Crystal & Space group & System & Theory & Remark & Result & measured \\
\hline
hexagonal NaLiHg & P$\bar{6}$m2 & - & PBE+D3(BJ) & - & DOS within ~0.4 eV of E$_F$ 0.456 states/eV per atom & - \\
orthorhombic Ag$_3$Cu$_3$Sn$_2$ & Pmm2 & In-on-Sn substitution (InSn) (site 2 of 2), 25% In-doped & rev-vdW-DF2 & doubtful & DOS within ~0.4 eV of E$_F$ 0.246 states/eV per atom & - \\
cubic Laves phase TaCo$_2$ & - & Ni-on-Co substitution (NiCo), 1/16 substitution & DFT (PBE) & - & DOS within ~0.4 eV of E$_F$ 1.417 states/eV per atom; spin polarisation near the Fermi level -12.22 %; maximum spin magnetic moment on a single atom 0.377 Bohr magnetons & - \\
C49 titanium disilicide & Cmcm & neutral H in an interstitial position ($\mathrm{H_{i}}$), supercell of 30 atoms & DFT (PBE) & - & DOS within ~0.4 eV of E$_F$ 0.298 states/eV per atom & - \\
hexagonal CaCuP & P6$_3$/mmc & S-on-P substitution (SP), 1/8 substitution & DFT (r2SCAN) & - & DOS within ~0.4 eV of E$_F$ 0.295 states/eV per atom & - \\
rhombohedral ScRu & R$\bar{3}$m & - & WC & - & DOS within ~0.4 eV of E$_F$ 0.896 states/eV per atom & - \\
tetragonal Nb$_3$CN$_2$ & I4/mmm & - & DFT (PBEsol) & - & DOS within ~0.4 eV of E$_F$ 0.452 states/eV per atom; Hill-averaged shear modulus G$_H$ 173.5 GPa; Hill-averaged Young's modulus 441.3 GPa; single-crystal elastic constant C11 559.1 GPa; single-crystal elastic constant C12 297.7 GPa; single-crystal elastic constant C13 118.8 GPa & - \\
TaNb2N3 & P-6m2 & C substituting for N (next to 3 Nb and 3 Ta), 8.33% C & PW91 & doubtful & DOS within ~0.4 eV of E$_F$ 0.204 states/eV per atom & - \\
gold (Au) & - & - & DFT (PBE) & - & DOS within ~0.4 eV of E$_F$ 0.317 states/eV per atom & - \\
inverse perovskite Sc$_3$InC & - & - & DFT-LDA & - & DOS within ~0.4 eV of E$_F$ 0.335 states/eV per atom & - \\
LaYAl6 & P-6m2 & neutral Al vacancy (site 1 of 2), 48-atom cell & DFT (r2SCAN) & - & DOS within ~0.4 eV of E$_F$ 0.355 states/eV per atom & - \\
Al & Fm-3m & - & SCAN & - & DOS within ~0.4 eV of E$_F$ 0.396 states/eV per atom; direction-averaged ω$_p$ 12.54 eV; direction-averaged resistivity scaling figure of merit (ρ$_{0λ}$) 5.031 10⁻¹⁶ Ω m² & plasma energy = 12.5 eV (Drude fit to optical data), product of resistivity and mean free path = 7.6 10⁻¹⁶ Ω m² (single crystal, by Fuchs' model, residual resistivity against thickness) \\